DFT results

| Crystal | Symmetry | System | Method | Cell volume per atom [Å^3/atom] | observed |
|---|---|---|---|---|---|
| SrRuO3 | Imma | - | PET-OMat-S (machine-learned potential) | 12.4 | SrRuO3 (Pnma): volume 12.08 Å³/atom (diffraction) |
| ZrGe5N8 | R-3m, rhombohedral | - | PET-OMat-S+D3(BJ) (machine-learned potential) | 10.7 | - |
| Ga2CS | P3m1, trigonal | - | PET-OMAD-S (machine-learned potential) | 15.8 | - |
| zinc-blende Si0.5Ge0.5 | F-43m, cubic | ε_biax = +1.6% in the (001) plane | DFT-PBEsol | 21.7 | - |